First-principles data

HfSnO4 (space group Pnc2, No. 30) / PBE / volume: 12.5 Å3/atom
LiH2N (space group P-421m, No. 113) / vdW-DF-C09 / volume: 7.1 Å3/atom [observed: LiH2N (I-4): volume = 8.15 Å³/atom (diffraction)]